First-principles data

* Pd2InAl3 [Fmm2], +1% biaxial strain in the (100) plane: GGA-PBEsol a-axis length 5.338 Å, b 8.976 Å, unit-cell parameter c 8.561 Å, ρ 6.616 g/cc, average nearest-neighbor distance ⟨dNN⟩ 2.644 Å, shortest center-to-vertex distance in the Pd coordination polyhedron 2.607 Å
* rhombohedral Al2Cu3Ni3 [No. 166]: PET-OMat-S (machine-learned potential) lowest q = 0 optical phonon frequency ν_opt (minus sign if imaginary) 98.23 1/cm
* TiTaCSi [R3m]: PET-OMat-S (machine-learned potential) bulk modulus B 173 GPa
* fluorite-type strontium difluoride: BLYP cell volume per atom 17.4 Å3/atom; vs experiment: volume 15.54 Å³/atom (diffraction)
* Ni3Sb2PCl [C2], -1% uniaxial strain along [001]: GGA-PBEsol density of states N(E) averaged over approximately EF ± 0.4 eV 0.523 states/eV per atom, ΔE vs. the undeformed cell 0.366 meV/atom, applied uniaxial stress (σ > 0 for tension) -0.701 GPa
* tetragonal PbCsClBr2 [No. 123], -3% uniaxial strain along [100]: DFT-LDA theoretical VBM–CBM gap 0.92 eV; vs experiment: unstrained PbCsClBr2 (alloy, Pnma): band gap 2.59 eV
* orthorhombic WSnO5 [No. 25]: MACE-MPA-0 (machine-learned potential) cell volume per atom 14.6 Å3/atom
* trigonal Nb2TiHfC2N2 [No. 156], +1% uniaxial strain along [11-20]: MS2 density of states N(E) averaged over approximately EF ± 0.2 eV 0.217 states/eV per atom